rock-salt NaCl (space group Fm-3m); PBE; hole mass (harmonic mean over directions): 1.362 m_e; shear modulus (Hill average): 14.32 GPa; Young's modulus (Hill average): 35.76 GPa; elastic constant C11: 47.45 GPa; elastic constant C12: 11.87 GPa [experiment: shear modulus = 14.8 GPa (treated as isotropic solid), Young's modulus = 40 GPa (polycrystal, hot forged), C11 = 48.7 GPa (halite, single crystal), C12 = 13 GPa (rock-salt, 298 K)]
AlSb; PBEsol; hole mass (harmonic mean over directions): 0.174 m_e; shear modulus (Hill average): 29.17 GPa; Young's modulus (Hill average): 74.08 GPa; elastic constant C11: 80.72 GPa; elastic constant C12: 40.15 GPa [experiment: hole mass = 0.4 m_e (mean value), shear modulus = 31.1 GPa (zincblende, isotropic polycrystal average), Young's modulus = 79.4 GPa (zincblende, isotropic polycrystal average), C11 = 89.39 GPa (sphalerite, 300 K, ultrasonic wave propagation), C12 = 44.27 GPa (single crystal, 300 K)]
3C-SiC (space group F-43m); PBE+D2; hole mass (harmonic mean over directions): 0.498 m_e [experiment: hole mass = 0.45 m_e (3C)]
zinc-blende ZnO, +2% biaxial strain in the (001) plane, other dimensions held; PBE; hole mass (harmonic mean over directions): 0.358 m_e [experiment: unstrained ZnO (P63mc): hole mass = 0.59 m_e (overall value)]
antiperovskite Ca3NSb; r2SCAN+rVV10; hole mass (harmonic mean over directions): 0.205 m_e
rutile GeO2 (space group P42/mnm); PBE; hole mass (harmonic mean over directions): 1.340 m_e
TiSiC2 (space group P3m1); PBEsol; hole mass (harmonic mean over directions): 0.335 m_e; shear modulus (Hill average): 77.91 GPa; Young's modulus (Hill average): 204.2 GPa; elastic constant C11: 345.9 GPa; elastic constant C12: 131.1 GPa
ferroelectric LiNbO3 (space group R3c); LAK; hole mass (harmonic mean over directions): 1.894 m_e
half-Heusler TiCoSb; r2SCAN; hole mass (harmonic mean over directions): 0.708 m_e [experiment: hole mass = 0.59 m_e (half-Heusler C1b, single crystal, light holes, ARPES)]
rock-salt CaS; LDA; hole mass (harmonic mean over directions): 0.451 m_e
rutile MgF2 (space group P42/mnm), +1% uniaxial strain along [001]; LAK; hole mass (harmonic mean over directions): 2.899 m_e; energy relative to the unstrained cell: 0.491 meV/atom; uniaxial stress, positive in tension: 1.782 GPa
GaBP2 (space group P3m1); r2SCAN; hole mass (harmonic mean over directions): 0.320 m_e
InP; PBEsol; hole mass (harmonic mean over directions): 0.112 m_e; shear modulus (Hill average): 32.37 GPa; Young's modulus (Hill average): 83.61 GPa; elastic constant C11: 94.82 GPa; elastic constant C12: 52.75 GPa; elastic constant C44: 43.23 GPa [experiment: hole mass = 0.56 m_e (300 K), shear modulus = 34.3 GPa (isotropic average of measured elastic constants), Young's modulus = 89 GPa, C11 = 101 GPa, C12 = 56.1 GPa (zincblende, 300 K), C44 = 46 GPa (cubic ZnS structure)]
ordered Mg0.5Zn0.5Se (space group Cm); GLLB-SC; hole mass (harmonic mean over directions): 0.465 m_e
cubic BAs (space group F-43m), +1% biaxial strain in the (001) plane; PBE; hole mass (harmonic mean over directions): 0.224 m_e; energy relative to the unstrained cell: 2.279 meV/atom; mean in-plane stress, positive in tension: 2.903 GPa
rutile-type SiO2, at 16 GPa; PBEsol; hole mass (harmonic mean over directions): 1.174 m_e; shear modulus (Hill average): 226.5 GPa; Young's modulus (Hill average): 563.8 GPa; elastic constant C11: 502.8 GPa; elastic constant C12: 309.5 GPa [experiment: SiO2 (P42/mnm) at ambient pressure: shear modulus = 220 GPa (ultrasonic sound velocities); SiO2 (stishovite (rutile structure), P42/mnm) at ambient pressure: C11 = 453 GPa (298 K), C12 = 211 GPa (298 K); SiO2 (stishovite, P42/mnm): Young's modulus = 536.16 GPa (298 K, isotropic aggregate average from single-crystal elastic constants)]